1. Hf3V2N5 (Immm): SevenNet-l3i5 (machine-learned potential) (remark: without LO-TO splitting) highest zone-center phonon 513 cm⁻¹
2. ZrMoMn2Ru4 (R-3m), -0.75% biaxial strain in the (0001) plane: PET-OMat-S (machine-learned potential) energy relative to the unstrained cell 1.968 meV/atom, mean in-plane stress, positive in tension -2.815 GPa
3. ZrSnSe₄ (zirconium tin selenide), 2D form, isotropic in-plane strain of -2.4%: PET-OMat-S (machine-learned potential) (remark: without LO-TO splitting) highest zone-center phonon 258 cm⁻¹
4. ordered MgS₀.₅Se₀.₅ (R3̄m, no. 166), (112̄0) biaxial strain, ε = +2.4%: HSE06@PBE theoretical band gap 2.67 eV
5. ordered K₀.₅Na₀.₅ZnF₃ (Fm3̄m, no. 225), +3% [001] uniaxial strain: HSE06@PBE theoretical band gap 5.77 eV
6. AlB₇N₈ (Imm2, no. 44): PBE+D3(BJ) theoretical smallest direct gap 2.671 eV
7. ordered InP₀.₆As₀.₄ (R3m, no. 160): vdW-DF-C09 theoretical band gap 0.00 eV; vs experiment: InP0.6As0.4 (alloy, F-43m): band gap = 0.93 eV (film, 4 K, photoluminescence)
8. ordered In₀.₅Ga₀.₅Sb (C222, no. 21): DFT (LDA) (remark: doubtful: it includes the strain energy of another functional's geometry) formation energy 0.01 eV per atom
9. ordered NiGe₀.₂₅Si₀.₇₅ (Pm, no. 6): DFT (LDA) (remark: doubtful: it includes the strain energy of another functional's geometry) formation energy -0.54 eV per atom
10. V₂CO₂, 2D form: WC theoretical band gap 0.00 eV
11. TiNbO₄ (titanium niobium oxide) (I4̄m2, no. 119), (001) biaxial strain, ε = -1.2%: MACE-MPA-0 (machine-learned potential) volume 12.4 Å³ per atom
12. HfMoO5 (C2): DFT (PBEsol) theoretical band gap 1.93 eV
13. SnGe₄Si (P2₁, no. 4): DFT (PBE) volume 25.5 Å³ per atom
14. Cu₃AgBr₄ (copper silver bromide) (P4̄3m, no. 215), (001) biaxial strain, ε = -1%: DFT (LDA) theoretical band gap 0.23 eV
15. ordered GaTe₀.₂₅Se₀.₂₅S₀.₅ (P3m1, no. 156), (0001) biaxial strain, ε = +1%: DFT (LDA) energy relative to the unstrained cell 1.712 meV/atom, mean in-plane stress, positive in tension 1.149 GPa
16. copper: DFT (r2SCAN) elastic constant C44 91.70 GPa, Poisson's ratio (Hill average) 0.343, longitudinal speed of sound in a polycrystal 5.102 km/s, transverse speed of sound in a polycrystal 2.494 km/s, elastic Debye temperature 369.8 K; vs experiment: C44 = 75.39 GPa (single crystal, 300 K), Poisson's ratio = 0.36 (>99.95% purity), longitudinal speed of sound = 5010 m/s, or 5.01 km/s (298 K, rolled), transverse speed of sound = 2270 m/s (298 K, rolled), Debye temperature = 344 K (fcc, 0 K, from elastic constants)